Computed values

Formula & Symmetry & Theory & Result & lab value \\
\hline
BaSrAg8Zn2 & P-6m2 & r²SCAN & theoretical density 7.801 g/cm^3; mean distance to the closest neighbouring atom 2.853 Å; lattice parameter along the a axis 5.834 Å; lattice parameter c 8.801 Å; mean separation ⟨d⟩ between strontium and its 18 closest neighbors 3.551 Å; mean separation ⟨d⟩ between barium and its 18 closest neighbors 3.567 Å & - \\
tetragonal Tl2VCl5F & #107 & r²SCAN & theoretical density 4.800 g/cm^3; mean distance to the closest neighbouring atom 2.436 Å; lattice parameter along the a axis 7.091 Å; lattice parameter c 9.025 Å; average distance from F to the nearest atom 1.778 Å; average distance from Cl to the nearest atom 2.328 Å & - \\
Ir4AgRh2 & Amm2 & r²SCAN & theoretical density 17.75 g/cm^3; mean distance to the closest neighbouring atom 2.676 Å; lattice parameter along the a axis 3.860 Å; lattice parameter b 3.855 Å; lattice parameter c 27.22 Å; mean separation ⟨d⟩ between rhodium and its 12 closest neighbors 2.752 Å & - \\
monoclinic Ag4Hg2Sn2SOTe6 & #8 & r²SCAN & theoretical density 6.398 g/cm^3; mean distance to the closest neighbouring atom 2.536 Å; lattice parameter along the a axis 12.33 Å; lattice parameter b 8.904 Å; lattice parameter c 8.905 Å; β angle of the conventional unit cell 91.09 deg & - \\
Ti2Ta2Co3RuAl8 & Fmm2 & r²SCAN & theoretical density 6.695 g/cm^3; mean distance to the closest neighbouring atom 2.584 Å; lattice parameter along the a axis 7.745 Å; lattice parameter b 7.781 Å; lattice parameter c 15.66 Å; mean separation ⟨d⟩ between cobalt and its 12 closest neighbors 2.614 Å & - \\
triclinic BiSb5Se4S2Te3 & #1 & HSE06+D3 & theoretical density 6.042 g/cm^3; mean distance to the closest neighbouring atom 2.718 Å; lattice parameter along the a axis 7.084 Å; lattice parameter b 7.077 Å; lattice parameter c 10.25 Å; mean separation ⟨d⟩ between bismuth and its 6 closest neighbors 3.029 Å & - \\
orthorhombic Cs2P3 & #69 & HSE & theoretical density 3.253 g/cm^3; mean distance to the closest neighbouring atom 2.750 Å; lattice parameter along the a axis 9.521 Å; lattice parameter b 10.09 Å; lattice parameter c 15.25 Å; mean separation ⟨d⟩ between phosphorus and its 2 closest neighbors 2.142 Å & a = 9.438, b = 9.972, c = 14.999 Å (diffraction, on the paper's own axes) \\
orthorhombic LaThPt4Si4 & #65 & GGA-PBEsol & theoretical density 11.84 g/cm^3; mean distance to the closest neighbouring atom 2.582 Å; lattice parameter along the a axis 5.941 Å; lattice parameter b 9.945 Å; lattice parameter c 6.000 Å; mean separation ⟨d⟩ between thorium and its 16 closest neighbors 3.233 Å & - \\
monoclinic Zn2AlIn3Si2N8 & #5 & HSE & theoretical density 5.762 g/cm^3; mean distance to the closest neighbouring atom 1.868 Å; lattice parameter along the a axis 6.577 Å; lattice parameter b 8.926 Å; lattice parameter c 6.582 Å; β angle of the conventional unit cell 90.01 deg & - \\
monoclinic Ti3Co3Ni2Al2 & #12 & r²SCAN & theoretical density 6.561 g/cm^3; mean distance to the closest neighbouring atom 2.469 Å; lattice parameter along the a axis 12.39 Å; lattice parameter b 4.102 Å; lattice parameter c 5.081 Å; β angle of the conventional unit cell 105.5 deg & - \\
cubic V4MnMo3 & #229 & r²SCAN & theoretical density 8.271 g/cm^3; mean distance to the closest neighbouring atom 2.612 Å; lattice parameter along the a axis 6.032 Å; mean separation ⟨d⟩ between molybdenum and its 8 closest neighbors 2.612 Å; mean separation ⟨d⟩ between manganese and its 8 closest neighbors 2.612 Å & - \\
hexagonal HoFe3BC & #194 & GGA-PBEsol & theoretical density 9.599 g/cm^3; mean distance to the closest neighbouring atom 2.168 Å; lattice parameter along the a axis 4.977 Å; lattice parameter c 5.730 Å; mean separation ⟨d⟩ between boron and its 6 closest neighbors 2.029 Å; mean separation ⟨d⟩ between carbon and its 6 closest neighbors 2.029 Å & - \\
orthorhombic Co2NiPt2 & #38 & r²SCAN & theoretical density 14.70 g/cm^3; mean distance to the closest neighbouring atom 2.583 Å; lattice parameter along the a axis 3.702 Å; lattice parameter b 3.711 Å; lattice parameter c 18.63 Å; mean separation ⟨d⟩ between platinum and its 12 closest neighbors 2.650 Å & - \\
orthorhombic In4B4P2Sb5As & #42 & r²SCAN & theoretical density 5.611 g/cm^3; mean distance to the closest neighbouring atom 2.384 Å; lattice parameter along the a axis 7.905 Å; lattice parameter b 7.950 Å; lattice parameter c 23.51 Å; mean separation ⟨d⟩ between antimony and its 2 closest neighbors 2.357 Å & - \\
orthorhombic TiNb2C & #31 & r²SCAN & theoretical density 6.881 g/cm^3; mean distance to the closest neighbouring atom 2.139 Å; lattice parameter along the a axis 4.553 Å; lattice parameter b 3.018 Å; lattice parameter c 8.630 Å; mean separation ⟨d⟩ between niobium and its 2 closest neighbors 2.203 Å & - \\
tetragonal MgZnCdHgTe4 & #82 & GGA-PBEsol & theoretical density 5.849 g/cm^3; mean distance to the closest neighbouring atom 2.700 Å; lattice parameter along the a axis 6.371 Å; lattice parameter c 12.77 Å; mean separation ⟨d⟩ between cadmium and its 4 closest neighbors 2.806 Å; mean separation ⟨d⟩ between zinc and its 4 closest neighbors 2.637 Å & - \\
monoclinic In2AlGaSe4 & #6 & GGA-PBEsol & theoretical density 5.623 g/cm^3; mean distance to the closest neighbouring atom 2.512 Å; lattice parameter along the a axis 4.501 Å; lattice parameter b 3.959 Å; lattice parameter c 10.64 Å; β angle of the conventional unit cell 90.09 deg & - \\
tetragonal HfTi3In2Al2 & #107 & r²SCAN & theoretical density 6.943 g/cm^3; mean distance to the closest neighbouring atom 2.854 Å; lattice parameter along the a axis 4.142 Å; lattice parameter c 16.89 Å; mean separation ⟨d⟩ between titanium and its 12 closest neighbors 2.942 Å; mean separation ⟨d⟩ between hafnium and its 12 closest neighbors 2.972 Å & - \\
orthorhombic MgCd3S3Se & #47 & r²SCAN & theoretical density 5.454 g/cm^3; mean distance to the closest neighbouring atom 2.705 Å; lattice parameter along the a axis 3.866 Å; lattice parameter b 5.467 Å; lattice parameter c 7.732 Å; mean separation ⟨d⟩ between cadmium and its 6 closest neighbors 2.743 Å & - \\
hexagonal Co6BGe2 & #189 & GGA-PBEsol & theoretical density 9.069 g/cm^3; mean distance to the closest neighbouring atom 2.228 Å; lattice parameter along the a axis 6.313 Å; lattice parameter c 2.704 Å; mean separation ⟨d⟩ between germanium and its 11 closest neighbors 2.464 Å & - \\
monoclinic LaY2In3Se6 & #12 & r²SCAN & theoretical density 5.289 g/cm^3; mean distance to the closest neighbouring atom 2.983 Å; lattice parameter along the a axis 7.316 Å; lattice parameter b 12.66 Å; lattice parameter c 8.070 Å; β angle of the conventional unit cell 107.5 deg & - \\
Cu3AuAg2Zn8 & Pm & r²SCAN & theoretical density 8.934 g/cm^3; mean distance to the closest neighbouring atom 2.485 Å; lattice parameter along the a axis 7.121 Å; lattice parameter b 4.242 Å; lattice parameter c 7.367 Å; β angle of the conventional unit cell 109.8 deg & - \\
tetragonal Ca2LaPt2 & #139 & r²SCAN & theoretical density 7.901 g/cm^3; mean distance to the closest neighbouring atom 2.924 Å; mean separation ⟨d⟩ between calcium and its 8 closest neighbors 3.034 Å & - \\
rhombohedral KNa2Au3P2 & #166 & GGA-PBEsol & theoretical density 6.761 g/cm^3; mean distance to the closest neighbouring atom 2.670 Å; lattice parameter along the a axis 5.785 Å; lattice parameter c 18.76 Å; mean separation ⟨d⟩ between phosphorus and its 3 closest neighbors 2.407 Å & - \\